- Mg$_{3}$WN$_{4}$ (I-42m, no. 121): GGA-PBEsol mean electron effective mass 0.67 m_e
- InTaNi$_{2}$ (P4/mmm, no. 123): GGA-PBEsol elastic constant C13 118.3 GPa, elastic constant C33 229.2 GPa, elastic constant C44 47.34 GPa, Poisson's ratio (Hill average) 0.356, longitudinal speed of sound in a polycrystal 4.403 km/s, transverse speed of sound in a polycrystal 2.084 km/s
- TaCoNiGa (P-42m, no. 111): PET-OMat-S (machine-learned potential) transverse speed of sound in a polycrystal 1.942 km/s, elastic Debye temperature 276.4 K
- stannite-type Cu2ZnGeS4: revPBE0 onset of strong absorption (10 per μm) 3.164 eV, reflectance at 589 nm 21.25 %, refractive index at 589 nm 2.710, extinction coefficient at 589 nm 0.000, refractive index at 193 nm 2.727, extinction coefficient at 193 nm 1.596; vs experiment: Cu2ZnGeS4 (I-4): refractive index = 2.65 (at 886 nm, variable-angle spectroscopic ellipsometry)
- In$_{2}$SeS (P2/m, no. 10): r²SCAN (remark: doubtful: it relaxed to a cell whose proportions differ from the given one's by over 8%) hole mass (harmonic mean over directions) 0.523 m_e, shear modulus (Hill average) 18.59 GPa, Young's modulus (Hill average) 44.93 GPa, Poisson's ratio (Hill average) 0.208, longitudinal speed of sound in a polycrystal 3.062 km/s
- Ti$_{6}$Nb$_{3}$FeRu$_{2}$ (Cmmm, no. 65), -4.5% uniaxial strain along [100]: r²SCAN density of states within about 0.4 eV of the Fermi level 0.774 states/eV per atom, energy relative to the unstrained cell 9.365 meV/atom, uniaxial stress, positive in tension -4.602 GPa
- GaBN$_{2}$ (R3m, no. 160): AM05 theoretical band gap 2.9 eV
- Ba$_{2}$Zn$_{2}$GeSn (P-6m2, no. 187): TASK density of states within about 0.2 eV of the Fermi level 0.153 states/eV per atom
- MnCu2Ga (P4/mmm): r²SCAN net magnetic moment 0.0 μB/atom
- COS (R3m, no. 160), at 4.5 GPa: DD-r²SCANH theoretical band gap 7.0 eV
- C40 VSi$_{2}$, +2% uniaxial strain along [0001], other dimensions held: TPSS density of states within about 0.2 eV of the Fermi level 0.609 states/eV per atom
- Na$_{3}$GaI$_{4}$ (I4/mmm, no. 139), -1.5% uniaxial strain along [110]: r²SCAN volume 34 Å³/atom
- CuRh$_{5}$Al$_{9}$ (R3, no. 146): mTASK density of states within about 0.4 eV of the Fermi level 0.374 states/eV per atom
- WNiAl (Cmmm, no. 65): SevenNet-l3i5 (machine-learned potential) (remark: doubtful: it relaxed to a cell whose proportions differ from the given one's by over 8%) bulk modulus 188 GPa
- TaNi (Pm-3m): optB88-vdW density of states within about 0.2 eV of the Fermi level 1.372 states/eV per atom
- FeIn (P6/mmm, no. 191), spins parallel: TM volume 18 Å³/atom